Computed values

We ran PBE+D3(BJ) on a (001) slab of zinc sulfide (ZnS) in P4_2/mnm (11.4 Å thick film) and found that its ionization potential is 6.05 eV. Experimentally, ZnS (phase not stated) has an ionisation energy of 7.6 eV.
We ran PW91 on a neutral vacancy on the Se sublattice (site 2 of 4) in MoSSe in P3m1 (36-atom cell, chemical potentials of the pure elements) (remark: doubtful: it includes the strain energy of another functional's geometry) and found that its formation energy is 2.16 eV.
When ordered In0.5Al1.5O3 in R3 is calculated with GGA-PBE, the lattice constant a is 5.006 Å and the lattice constant c is 13.46 Å.
We ran r²SCAN on W substituting for Hf in HfZr2N3 in P-6m2 (25% W) and found that its density of states within about 0.4 eV of the Fermi level is 0.284 states/eV per atom.
When a (11-20) slab of bismuth antimonide (BiSb) in R3m (13.3 Å thick film) is calculated with r²SCAN, the electron affinity is 4.24 eV.
When quaternary Heusler MnCoNiSn in F-43m is calculated with GGA-PBE, the density of states within about 0.4 eV of the Fermi level is 0.692 states/eV per atom, the spin polarisation near the Fermi level is -32.16 % and the largest spin moment on one atom is 3.445 μB.
When a (100)-oriented SnCO4 surface in I-4 (4.8 Å thick film) is calculated with HSE06@PBE, the ionization potential is 9.15 eV.
When a neutral vacancy on the O sublattice (next to 3 Nb) in niobium tungsten oxide (NbWO4) in P-6m2 (24 atoms/cell) is calculated with LDA (remark: doubtful), the density of states within about 0.4 eV of the Fermi level is 0.329 states/eV per atom.
We ran GGA-PBEsol on a neutral S vacancy (next to 2 Bi and 1 Sb) in a sheet of BiSb3S3Te3 (20-atom cell, from the pure elements) and found that its formation energy is 1.49 eV.
When a neutral vacancy on the Hg sublattice (site 6 of 6) in Hg6SSe2Te3 in P3m1 (36 atoms/cell) is calculated with LAK, the calculated gap between filled and empty levels is 0.000 eV.
We ran MACE-MPA-0 (machine-learned potential) on Ga at the Mg position in wurtzite MgTe (1/18 substitution) and found that its substitution energy is 1.70 eV.
When B2 W0.5Mo0.5 in Pm-3m is calculated with GGA-PBE, the lattice constant a is 3.172 Å, the density is 14.56 g/cm³, the mean distance to the nearest neighbour is 2.747 Å and the shortest distance between two atoms is 2.747 Å.
We ran HSE on a (100)-oriented GeO2 surface in P4_32_12 (7.5 Å thick film) and found that its ionization potential is 8.96 eV.
When neutral Zn on the Si site in ZnSiO3 in R32 (40-atom cell, chemical potentials of the pure elements) is calculated with GGA-PBEsol, the formation energy is 6.20 eV.
We ran r²SCAN on a neutral vacancy on the Si sublattice (site 4 of 10) in GeSi5 in Cm (36 atoms/cell) and found that its mean outward shift of the defect site's first shell of neighbours is -0.216 Å and its largest shift of a host atom is 0.397 Å.
When AlGaScY2N5 in Cm is calculated with GGA-PBEsol, the density is 5.467 g/cm³, the mean distance to the nearest neighbour is 2.082 Å, the lattice constant a is 9.941 Å, the lattice constant b is 4.650 Å, the lattice constant c is 6.953 Å and the β of the conventional cell is 132.6 °.
We ran LDA on Cd at the Li position in ordered LiBa0.5Sr0.5F3 in P4/mmm (12.5% Cd substitution) and found that its net spin moment of the cell is 1 μB and its largest spin moment on one atom is 0.349 μB.
We ran PET-MAD-S 1.6+D3(BJ) (machine-learned potential) on SnSSe in P2_1/m and found that its formation energy is -0.51 eV per atom.
We ran PBEsol+D3(BJ) on Ge at the Si position (site 2 of 2) in ordered Sn0.25Si0.75O2 in Cmmm (1/6 substitution) and found that its calculated widest gap near the Fermi level is 2.718 eV and its calculated gap between filled and empty levels is 2.718 eV.
We ran GGA-PBEsol on a (100) slab of vanadium boride (V3B4) in Immm (5.9 Å thick film) and found that its mean distance to the nearest neighbour is 1.930 Å, its distance between the film's outermost nuclei is 4.526 Å and its shortest distance between two atoms is 1.715 Å.
We ran GGA-PBEsol on the (001) surface of Pd4Se in P-421c (5.6 Å film) and found that its mean distance to the nearest neighbour is 2.392 Å, its distance between the film's outermost nuclei is 5.226 Å and its shortest distance between two atoms is 2.365 Å.
We ran PBE+D3(BJ) on a neutral Se-on-S antisite (site 4 of 4) in TiMoS2Se2 in P3m1 (36-atom cell) and found that its mean outward shift of the defect site's first shell of neighbours is 0.051 Å and its largest shift of a host atom is 0.058 Å.
We ran PET-OMat-S (machine-learned potential) on beta-MoSi2 in P6_222 and found that its volume is 13.5 Å³ per atom. In the lab, MoSi2 (I4/mmm) shows a volume of 13.42 Å³/atom (diffraction).
We ran rev-vdW-DF2 on a two-dimensional (2D) nanosheet of ZrSSe in P3m1 (number of layers: 1) (remark: doubtful) and found that its ionization potential is 5.92 eV.